AgCuHgSnTe₄ [I4̄], at 8 gigapascals
functional: HSE12s
calculated bandgap: 0.53 eV

KNa₂Sb [Fm3̄m]
functional: HSE12
calculated bandgap: 1.63 eV
experimental value: band gap 1.0 eV (cubic, AlCu2Mn type, p-type)

Hf2WCu [P4/mmm]
functional: AM05
calculated bandgap: 0.00 eV

La₂Cu₂Sn [Immm]
functional: HSE06
calculated bandgap: 0.00 eV

TiS₂ [P6₃mc]
functional: r2SCAN+D3(BJ)
calculated bandgap: 0.23 eV
experimental value: TiS2 (C6 (CdI2 type), P-3m1): optical gap 0.7 eV (298 K, near-stoichiometric, slightly Ti-rich)

Al4GaPAs4 [R3m]
functional: HSE12
calculated bandgap: 2.22 eV

BaZnAsI [R3̄m]
functional: r2SCAN0
calculated bandgap: 1.84 eV

BeZnTe₂ [Pmn2₁]
functional: r2SCAN+SOC
calculated bandgap: 2.04 eV

In2AlPTe3 [Cm]
functional: r2SCANh
calculated bandgap: 0.85 eV

KRbTl₂O₂ [Cm], (010) biaxial strain, ε∥ = -2.4%, ε⊥ = 0
functional: PBEsol+D3
calculated bandgap: 1.11 eV

Cd₅S₄Se [Cm], +3% axial strain in the [010] direction
functional: r²SCAN
calculated bandgap: 1.34 eV

SrCO3 [R3m], -1.5% uniaxial strain along [0001]
functional: HSE06
calculated bandgap: 6.32 eV

Al₂AsSb [P3m1], at 1.5 gigapascals
functional: M06-2X
calculated bandgap: 3.06 eV

Al₄N₃P [P4̄3m], ε_biax = +2.25% in the (001) plane
functional: MS0
calculated bandgap: 0.00 eV

La₂ZnNiO₆ [R3̄]
functional: HSE06
calculated bandgap: 2.31 eV

palmierite-type Sr₃V₂O₈, (101̄0) biaxial strain, ε∥ = +3%, ε⊥ = 0
functional: r²SCAN
calculated bandgap: 4.00 eV
experimental value: unstrained Sr3V2O8 (R-3m): band gap 3.45 eV (powder, 295 K, UV-visible diffuse reflectance)

NaCl-type InAs, -3% axial strain in the [110] direction
functional: LDA
calculated bandgap: 0.00 eV
experimental value: unstrained InAs (phase not stated): band gap 0.36 eV (300 K, thermal band gap)

Sr₃CaAu₄As₄ [C2/m]
functional: PBEsol+D3(BJ)
calculated bandgap: 0.00 eV

LaCu [R-3m], on the lattice of SrCu
functional: HSE06
calculated bandgap: 0.00 eV

NbW [Cmmm], at 5 gigapascals
functional: PBEsol
calculated bandgap: 0.00 eV

Ga6BAs7 [R3m], on the lattice of Al6BAs7
functional: HSE06
calculated bandgap: 0.60 eV

As₂S₂Se [R3̄m]
functional: ωB97X
calculated bandgap: 5.87 eV
experimental value: As2S2Se (amorphous): optical gap 2.1 eV

AlB₂N₃ [I4̄m2], (110) biaxial strain, ε∥ = +2.25%, ε⊥ = 0
functional: LAK
calculated bandgap: 4.09 eV

RbLi₂ScP₂ [P3̄m1]
functional: rSCAN
calculated bandgap: 1.15 eV

HfTi2SiO8 [Cmm2], at 4.5 GPa
functional: LDA
calculated bandgap: 1.65 eV

zincblende MgSe, ε_biax = +2.4% in the (111) plane
functional: HSE06
calculated bandgap: 3.31 eV
experimental value: unstrained MgSe (zinc blende, F-43m): band gap 4.05 eV (300 K)

SnS₂ [Fd3̄m], -2.4% axial strain in the [001] direction
functional: RS-DDH
calculated bandgap: 2.19 eV
experimental value: unstrained SnS2 (P-3m1): band gap 2.28 eV (single crystal, XPS and inverse photoemission)

ZnO [P42/mnm]
functional: PBEsol+D3(BJ)
calculated bandgap: 0.73 eV
experimental value: ZnO (P63mc): band gap 3.35 eV (300 K)

PtZn₃ [Pmm2]
functional: BEEF-vdW
calculated bandgap: 0.00 eV

In₄SeS₃ [Cm], ε_biax = +0.5% in the (100) plane
functional: HSE06+D3(BJ)
calculated bandgap: 1.39 eV

Rb₃CuI₂ [Immm]
functional: LDA+U
calculated bandgap: 2.29 eV

CaRu2GeAs [I4mm], +1% biaxial strain in the (100) plane, other dimensions held
functional: HSE06
calculated bandgap: 0.00 eV